{"compound": "tetragonal strontium disulfide", "space_group": "I4/mcm", "measured": "a = 6.095, c = 7.616 Å (cell quoted from ICSD entry 642)", "method": "r2SCAN", "ρ [g cm⁻³]": 3.492, "average nearest-neighbor distance [Å]": 2.437, "a [Å]": 6.128, "c-axis lattice parameter [Å]": 7.686, "average of the 8 shortest interatomic distances from the Sr site [Å]": 3.103}
{"compound": "orthorhombic As1 La1 P4 Sc4", "space_group": "Imm2", "method": "r2SCAN", "formation enthalpy [eV per atom]": -1.64}
{"compound": "NbHf3C4", "space_group": "Pmmm", "method": "PBEsol", "lowest optical phonon frequency at Γ (imaginary shown as negative) [cm-1]": 135.3, "electron-phonon coupling constant λ": 0.409, "300 K electron mean free path [nm]": 8.803}
{"compound": "orthorhombic Mo2 Si6 V1", "space_group": "C222", "system": "lattice parameters set to Ti₂VSi₆ values", "method": "r2SCAN", "average nearest-neighbor distance [Å]": 2.516, "average of the 10 shortest interatomic distances from the Mo site [Å]": 2.637}